Simulation summary

compound & symmetry & system & method & remark & result & lab value \\
\hline
Zr$_{2}$S$_{3}$ & P2$_{1}$/m & no spin & r²SCAN & - & formation energy -1.87 eV/atom & - \\
Hg$_{2}$SnSe$_{4}$ & I-4 & - & r²SCAN & - & volume 29.0 Å³/atom & volume = 27.55 Å³/atom (diffraction) \\
Sc$_{2}$VO$_{5}$ & P1 & - & HSE & the magnetic order is undecided & largest atomic moment 1.50 μB; magnetisation 0.13 T; lead of parallel spins over the best other order 2 meV per magnetic atom & - \\
titanium silicocarbide MAX phase & - & - & r²SCAN & - & volume 12.0 Å³/atom & volume = 12.06 Å³/atom (diffraction) \\
MgFeCrO4 & Imma & - & HSE & - & magnetic moment 0.29 μB/atom & - \\
CoNi$_{5}$ & P4/mmm & - & r²SCAN & - & largest atomic moment 2.00 μB; magnetisation 1.01 T; size of the spin polarisation at Fermi level 73 %; lead of parallel spins over the best other order 25 meV per magnetic atom & - \\
ZnBe$_{3}$Te$_{4}$ & P-43m & - & r²SCAN & - & bulk modulus 57 GPa & - \\
Ca2NiWO6 & P21/c & (111) surface & r2SCAN+U & - & surface energy 1.23 J/m2 & - \\
Cu3MgFe2O8 & R-3m & - & r²SCAN & - & formation energy -1.37 eV/atom & - \\
rubidium manganate & Pnma & - & r2SCAN+U & - & shear modulus 15 GPa; Young's modulus 38 GPa & - \\
SrTe$_{3}$O$_{8}$ & P4$_{2}$/m & - & r²SCAN & - & formation energy -1.53 eV/atom & - \\
aluminum monotelluride & Fm-3m & - & vdW-DF-cx & - & formation energy -0.23 eV/atom & - \\
TlOH·H$_{2}$O & P2$_{1}$/c & - & HSE & - & calculated least direct gap 4.09 eV & - \\
Hg$_{3}$BeSe$_{4}$ & I-42m & - & r2SCAN+rVV10 & - & volume 25.3 Å³/atom & - \\
Sc$_{4}$CoNi$_{2}$ & R-3m & - & r²SCAN & - & formation energy -0.32 eV/atom & - \\
RbCu$_{4}$S$_{3}$ & P4/mmm & - & r²SCAN & - & density 5.04 g/cm³; energy above competing phases 10 meV/atom; cohesive energy 3.67 eV/atom; states at Fermi level 0.46 per eV per atom & density = 4.975 g/cm³ (tetragonal, X-ray density) \\